Calculated properties

Compound & Symmetry & Case & Theory & Remark & Result & measured \\
\hline
Hf$_{5}$O$_{14}$Pb$_{2}$Zr & Pm & - & DFT (r2SCAN) & - & V/N 14.4 Å3/atom & - \\
Cu$_{3}$Pt & Fmmm & - & DFT (PBEsol) & - & a 5.235 Å; b-axis lattice constant 5.239 Å; unit-cell parameter c 7.207 Å; mass density 12.96 g cm⁻³; average nearest-neighbour interatomic distance 2.584 Å; mean bond length at the Cu site for 12-fold coordination 2.595 Å & - \\
Ca2MnGe2 & C2/m & neutral Ca vacancy (5-fold site), 30-atom cell & DFT (r2SCAN) & - & density of states within about 0.4 eV of the Fermi energy 0.275 states/eV per atom; near-E$_{F}$ spin polarization 5.10 %; net μ$_{spin}$ per cell 0.102 μB; maximum local spin moment 4.046 μB & - \\
MoNbO$_{4}$ & I$\bar{4}$m2 & (100) surface, 7.9 Å film & DFT (r2SCAN) & - & density of states within about 0.2 eV of the Fermi energy 0.228 states/eV per atom & - \\
AlGa$_{2}$P$_{3}$Si$_{3}$ & Cm & - & DFT (r2SCAN) & - & formation energy -0.36 eV/atom & - \\
Mn$_{3}$Sn & P6$_{3}$/mmc & - & mTASK & - & density of states within about 0.4 eV of the Fermi energy 0.574 states/eV per atom; near-E$_{F}$ spin polarization -37.70 %; maximum local spin moment 3.531 μB & ordered moment = 3 μB (for Mn, by neutron diffraction) \\
AlGe$_{7}$Zr$_{4}$ & C2 & neutral Ge vacancy (site 1 of 5), 48-atom cell, from the pure elements & DFT (PBEsol) & doubtful: it relaxed to a cell whose proportions differ from the given one's by over 8% & E$_{form}$ 2.50 eV & - \\
Ca10N4Se3S & P1 & - & vdW-DF3-opt2 & - & effective mass of electrons 0.30 m0 & - \\
Ti2Co & I4/mmm & (110) surface, 10.4 Å film & BEEF-vdW & - & net magnetization 0.12 Bohr magnetons per atom & - \\
Cr3Si & Pm-3n & - & WC & - & density of states within about 0.4 eV of the Fermi energy 0.686 states/eV per atom & - \\
φ-AgIn$_{2}$ & - & substitutional Ca on the In site, 1 in 16 & DFT (r2SCAN) & - & average nearest-neighbor distance at the 15-coordinate dopant site 3.432 Å; relative variation of the volume per atom 0.783 % & - \\
Mg$_{2}$NiO$_{4}$ & Imma & substitutional Cu on the Ni site, 1 in 4 & DD-r2SCANH & - & calculated largest eigenvalue gap in the neighborhood of the Fermi level 1.456 eV; calculated energy separation between the highest filled and lowest empty states 1.456 eV; net μ$_{spin}$ per cell 1 μB; maximum local spin moment 0.568 μB & - \\
Ag$_{3}$Au$_{2}$ & - & (0001) surface slab, about 12 Å thick ({111} on the underlying cubic axes), with Cu for the outermost Ag & DFT (PBEsol) & - & density of states within about 0.2 eV of the Fermi energy 0.313 states/eV per atom & - \\
Pb$_{3}$Se$_{4}$Sn & P4/mmm & (110) surface, 9.1 Å film & HISS & - & IP 4.57 eV & - \\
Al$_{3}$GaIn$_{3}$P$_{7}$ & Imm2 & neutral In antisite on the Al site (site 1 of 3), 28-atom cell, from the pure elements & vdW-DF3-opt2 & doubtful: it includes the strain energy of another functional's geometry & E$_{form}$ 0.94 eV & - \\
InSe$_{4}$Y$_{8}$ & I4/m & (101) surface, 11.3 Å film & DFT (r2SCAN) & - & density of states within about 0.2 eV of the Fermi energy 0.695 states/eV per atom & - \\
CS$_{3}$Y$_{4}$ & I4/mmm & substitutional N on the S site (site 1 of 2), 1 in 12 & DFT (PBEsol) & - & substitutional energy 1.47 eV & - \\
AuBiSr & F$\bar{4}$3m & neutral Bi antisite on the Au site, 24-atom cell & GAM & - & density of states within about 0.4 eV of the Fermi energy 0.350 states/eV per atom & - \\
1T-Te$_{2}$Ti & - & substitutional Bi on the Ti site, 1 in 9 & HSE06+D3(BJ) & - & density of states within about 0.4 eV of the Fermi energy 0.278 states/eV per atom & - \\
Ca$_{3}$Ge$_{2}$Sr & Pmc2$_{1}$ & (110) surface, 4.3 Å film & DFT (r2SCAN) & doubtful: the k-mesh, or the interpolation on it, may be too coarse & electron work function 2.23 eV & - \\
Fe$_{2}$NiPd$_{3}$ & C2/m & - & PET-OMat-S (machine-learned potential) & - & formation energy -0.06 eV/atom & - \\
Sc6SeS5 & C2/m & (010) surface, 11.0 Å film & r2SCAN+SOC & doubtful: it includes the strain energy of another functional's geometry & γ$_{surf}$ 1.12 J m⁻² & - \\
GaAl3PAs3 & Pmm2 & - & DFT (r2SCAN) & - & a 3.976 Å; b-axis lattice constant 7.954 Å; unit-cell parameter c 5.622 Å & - \\
Ag$_{3}$Mg$_{2}$Sc$_{2}$ & R$\bar{3}$m & (0001) surface, 21.3 Å film & r2SCAN+SOC & - & electron work function 3.68 eV & - \\